Simulation summary

Q: What does PBE+D3(BJ) give for the In3PAs2(11-20) surface in P3m1, No. 156 (8.6 Å film) (remark: doubtful: it includes the strain energy of another functional's geometry)?
A: The surface energy is 0.70 J m⁻².

Q: What does r2SCAN+rVV10 give for a neutral P_{As} center (site 4 of 4) in Al10Sb5PAs4 in P1, No. 1 (40-atom cell, from the pure elements) (remark: doubtful: it includes the strain energy of another functional's geometry)?
A: The E_f is -0.08 eV.

Task: estimate the r2SCAN meta-GGA result for a neutral V_{Ti} center (site 1 of 2) in Ti3NbO8 in Cmmm, No. 65 (24-atom cell).
Answer: near-Fermi-level density of states (DOS, window half-width ≈ 0.4 eV) 0.461 states/eV per atom

Q: What does DFT-LDA give for the FeB-type titanium monosilicide(001) surface in Pnma, No. 62 (10.0 Å film)?
A: The near-Fermi-level density of states (DOS, window half-width ≈ 0.2 eV) is 0.894 states/eV per atom.

Task: estimate the r2SCANh result for CdS (cadmium monosulfide) in I-4m2, No. 119 (under +2% of biaxial strain in the (001) plane).
Answer: calculated largest spacing between adjacent energy levels near the Fermi level 1.952 eV and calculated E_gap (HOMO-LUMO) 1.952 eV
Experimentally, unstrained CdS (P63mc) has a band gap of 2.42 eV.

Task: estimate the HSE06@PBE result for cerussite (PbCO3) in Pnma.
Answer: calculated band gap Eg 4.85 eV
As measured, it has a band gap of 4.4 eV.

Q: What does r2SCAN meta-GGA give for B2NAs in P1, No. 1?
A: The calculated band gap Eg is 0.00 eV.

Task: estimate the GGA-PBEsol result for WCoP in Pnma, No. 62.
Answer: near-Fermi-level density of states (DOS, window half-width ≈ 0.4 eV) 0.617 states/eV per atom

Task: estimate the r2SCAN meta-GGA result for the monoclinic cobalt monogermanide(010) surface (9.3 Å film).
Answer: near-Fermi-level density of states (DOS, window half-width ≈ 0.2 eV) 0.710 states/eV per atom

Task: estimate the r2SCAN meta-GGA result for MgAuY in P-62m, No. 189.
Answer: atomic volume 22.2 Å^3/atom

Q: What does GGA-PBEsol give for the MnP-type palladium monogermanide(010) surface (3.6 Å film)?
A: The mean nearest-neighbour distance is 2.502 Å, the separation of the film's two opposite outermost atomic planes is 2.699 Å and the shortest interatomic distance is 2.502 Å.

Q: What does HSE06@PBE give for the GeSiO4(110) surface in I4_1md, No. 109 (8.6 Å film)?
A: The CBM depth below vacuum is 5.10 eV.

Task: estimate the r2SCAN meta-GGA result for the SnGe3(11-20) surface in P3m1, No. 156 (8.3 Å film, hydrogen-capped).
Answer: ionization potential (IP) 4.78 eV

Q: What does GGA-PBEsol give for HfGeSi4N8 in Pm?
A: The ΔHf is -0.97 eV per atom.

Task: estimate the GGA-PBEsol result for the (10-10) surface of In3AsSb2 in P-3m1 (3.5 Å film).
Answer: calculated band gap Eg 0.00 eV

Q: What does PBE+U give for a (010)-oriented film of CaSb2 (calcium diantimonide) (about 9 Å thick) (remark: doubtful)?
A: The near-Fermi-level density of states (DOS, window half-width ≈ 0.2 eV) is 0.491 states/eV per atom.

Task: estimate the PBE+D4 result for the alpha-quartz silicon(IV) oxide(0001) surface (9.1 Å film).
Answer: ionization potential (IP) 8.36 eV
Experimentally, SiO2 (amorphous) has an ionisation energy of 9.4 eV.

Q: What does PBEsol+D3 give for a neutral V_{Ge} center in α-quartz germanium(IV) oxide (27-atom cell)?
A: The total spin moment per cell is 4 Bohr magnetons and the highest spin moment of any atom is 0.994 Bohr magnetons.

Task: estimate the GGA-PBE result for ReMoTi2S8 in Pmm2, No. 25 (remark: doubtful: it includes the strain energy of another functional's geometry).
Answer: ΔHf -0.90 eV per atom

Q: What does GGA-PBEsol give for a (10-10)-oriented film of CrGeTe2 (about 11 Å thick (on the ordered crystal's own axes))?
A: The work function φ is 4.44 eV.

Task: estimate the GGA-PBEsol result for an As_{Pb} center (next to 1 C) in a sheet of Pb3Si2C3 (8.33% As) (remark: doubtful).
Answer: work function φ 3.93 eV

Task: estimate the PBE+D3(BJ) result for MoSeTe in R3m, No. 160.
Answer: compression modulus 54 GPa

Task: estimate the PET-OMat-S (machine-learned potential) result for a neutral Nb_{W} center in WNbSi4 in Cmmm, No. 65 (36-atom cell, from the pure elements).
Answer: E_f -0.22 eV

Task: estimate the PET-OMat-S (machine-learned potential) result for a neutral V_{W} center in MoWSi4 in Cmme, No. 67 (36-atom cell, from the pure elements).
Answer: E_f 3.46 eV

Q: What does r2SCAN meta-GGA give for a W_{V} center in VZrF6 in I4/mmm, No. 139 (1 in 4)?
A: The total spin moment per cell is 1 Bohr magnetons and the highest spin moment of any atom is 2.182 Bohr magnetons.

Task: estimate the r2SCAN meta-GGA result for a neutral V_{Ru} center in 6H-Ru2CaBa3O9 (30-atom cell).
Answer: calculated E_gap (HOMO-LUMO) 0.000 eV

Task: estimate the AM05 result for the TiHfSi2(010) surface in P2_1/m, No. 11 (5.5 Å film).
Answer: near-Fermi-level density of states (DOS, window half-width ≈ 0.2 eV) 0.543 states/eV per atom

Q: What does GGA-PBEsol give for the NiTiGe(100) surface in Pnma, No. 62 (12.4 Å film)?
A: The surface energy is 2.54 J m⁻².

Task: estimate the GGA-PBE result for Al2InScN4 in Pm, No. 6.
Answer: a 5.439 Å, b-axis lattice constant 3.322 Å and c lattice constant 5.706 Å

Task: estimate the GGA-PBEsol result for the Laves phase Cu3Mg2Si(10-10) surface (12.9 Å film).
Answer: surface energy 1.39 J m⁻²

Task: estimate the GGA-PBEsol result for Hf2TiC2N in I4mm, No. 107.
Answer: near-Fermi-level density of states (DOS, window half-width ≈ 0.4 eV) 0.237 states/eV per atom

Task: estimate the GGA-PBE result for a two-dimensional (2D) nanosheet of BiSnSbTe4.
Answer: a 4.412 Å and distance between the outermost atomic planes 11.22 Å